| compound | space group | system | functional | remark | result | measured |
|---|---|---|---|---|---|---|
| monoclinic Ir2SbAsSe2 | P2_1, no. 4 | -2.25% uniaxial strain parallel to [001] | DFT (PBEsol) | - | lowest optical phonon at the zone centre (negative if imaginary) 105.5 cm⁻¹; mean electronic relative permittivity 17.87; long-wavelength refractive index (mean over directions) 4.227 | - |
| tetragonal NiMoTa2 | P4/mmm, no. 123 | - | MACE-MPA-0 (machine-learned potential) | without LO-TO splitting | highest zone-center phonon 200 cm⁻¹ | - |
| Ce2O2Te | P-3m1 | - | DFT-LDA | - | density of states within about 0.2 eV of the Fermi level 2.916 states/eV per atom; spin polarisation near the Fermi level 78.26 %; largest spin moment on one atom 0.746 μB | - |
| orthorhombic Na3KC4N4 | Fmm2, no. 42 | - | PET-OMAD-S (machine-learned potential) | doubtful: the cell and its end members may not have kept one structure | energy of mixing from NaCN and KCN in the Pmmn structure 6.683 meV/atom | - |
| tetragonal Mg2KCsAs2 | P4mm, no. 99 | - | ωB97X | - | calculated band gap 5.4 eV | - |
| tetragonal MgLuNO | P4/mmm, no. 123 | - | WC | - | calculated smallest direct gap 0.785 eV | - |
| monoclinic NiZr2Ge | P2_1/m, no. 11 | - | BLYP | - | calculated band gap 0.0 eV | - |
| Ba2Au2Sn | Immm | +1.5% biaxial strain in the (100) plane | DFT (PBEsol) | - | lowest optical phonon at the zone centre (negative if imaginary) 50.55 cm⁻¹ | - |
| RhF3 | R-3c | - | DFT-LDA | doubtful: it includes the strain energy of another functional's geometry | formation energy -1.7 eV per atom | formation enthalpy -143.6 kcal/mol, or -1.557 eV/atom (298 K) |
| baddeleyite-type HfO2 | - | at a pressure of 4 GPa | DFT (PBEsol) | - | bulk modulus 196 GPa | HfO2 (P21/c): bulk modulus 195 GPa (X-ray diffraction under pressure) |
| monoclinic Be4Si3CN8 | C2, no. 5 | - | r2SCAN meta-GGA | - | electron effective mass 0.60 electron masses | - |
| rhombohedral ZnO | R3m, no. 160 | - | MACE-MPA-0 (machine-learned potential) | - | formation energy -1.6 eV per atom | ZnO (P63mc): formation enthalpy -348.28 kJ/mol (298.15 K) |
| orthorhombic AlIn3P2As2 | Amm2, no. 38 | +0.5% uniaxial strain parallel to [001] | HSE06 hybrid DFT | without LO-TO splitting | highest zone-center phonon 365 cm⁻¹ | - |
| BiSb3O8 | C2 | +2% biaxial strain in the (001) plane | r2SCAN meta-GGA | - | static dielectric constant 22 | - |
| orthorhombic Cd3MgS2Te2 | Fmm2, no. 42 | - | DFT (PBEsol) | - | formation energy -0.6 eV per atom | - |
| trigonal TlPbCsCl6 | P312, no. 149 | +2% equibiaxial strain in (11-20), other strain components zero | r2SCAN meta-GGA | - | energy relative to the unstrained cell 2.299 meV/atom; mean in-plane stress, positive in tension 0.462 GPa | - |
| trigonal ZnMg5S2Te4 | P3m1, no. 156 | - | HSE06 hybrid DFT | - | lowest optical phonon at the zone centre (negative if imaginary) 24.78 cm⁻¹ | - |
| rhombohedral Al3In4Sb6As | R3m, no. 160 | - | HSE06 hybrid DFT | - | calculated smallest direct gap 0.204 eV | - |
| orthorhombic HgLiFrTeSe | C222_1, no. 20 | - | vdW-DF-cx | doubtful: it includes the strain energy of another functional's geometry | formation energy -0.8 eV per atom | - |
| zinc blende Si0.5Ge0.5 | - | - | DFT-LDA | - | formation energy 0.0 eV per atom | - |
| monoclinic YLa2F3At6 | Cm, no. 8 | - | BEEF-vdW | - | volume 35 Å³ per atom | - |
| trigonal Sc3GeTe2 | P-3m1, no. 164 | keeping the Y3GeTe2 lattice | r2SCAN meta-GGA | - | resistivity times mean free path, ρλ (along c) 28.98 10⁻¹⁶ Ω m² | - |
| ScZrNi2 | P4/mmm | - | r2SCAN meta-GGA | - | resistivity times mean free path, ρλ (in the basal plane) 7.777 10⁻¹⁶ Ω m²; resistivity times mean free path, ρλ (along c) 7.982 10⁻¹⁶ Ω m² | - |
| tetragonal ordered InP0.5As0.5 | I-42d, no. 122 | - | rSCAN | doubtful: it includes the strain energy of another functional's geometry | formation energy -0.4 eV per atom | - |